Computed values

In experiments on unstrained BAs (zinc blende, F-43m), the smallest direct gap is 4.12 eV (300 K, spectroscopic ellipsometry). With GGA-PBE, we obtain for wurtzite BAs in P63mc (+2% biaxial strain in the (0001) plane) a calculated Eg (direct) of 1.586 eV.
Calculations on sodium hexafluoroarsenate(V) in Fm-3m with GGA-PBEsol yield a calculated Eg (direct) of 4.909 eV.
With GGA-PBEsol, we obtain for a nanosheet of arsenic (-2% biaxial strain in its plane) (remark: doubtful: the gap is so narrow that the bands may be crossed or inverted) a calculated Eg (direct) of 0.254 eV.
Calculations on GeSi3 in P-4m2 with HSE06 hybrid DFT yield a calculated Eg (direct) of 1.304 eV.
In the lab, NaTaO3 (orthorhombic, Pnma) shows a band gap of 4.1 eV (direct). With DFT-LDA, we obtain for sodium metatantalate in R-3 a calculated Eg (direct) of 4.729 eV.
When unstrained La3AgGeS7 (hexagonal, P63) is measured, the band gap is 2.5 eV. Calculations on La3AgGeS7 in P63 (+2% biaxial strain in the (0001) plane) with TPSS yield a calculated Eg (direct) of 2.177 eV.
In the lab, PbO (P4/nmm) shows a smallest direct gap of 2.84 eV (300 K, optical absorption). With PBE+D3(BJ), we obtain for α-plumbous oxide in P4/nmm a calculated Eg (direct) of 2.184 eV.
Calculations on CdHgS2 in P3m1 (-2.4% biaxial strain in the (10-10) plane) with HSE06@PBE yield a calculated Eg (direct) of 1.126 eV.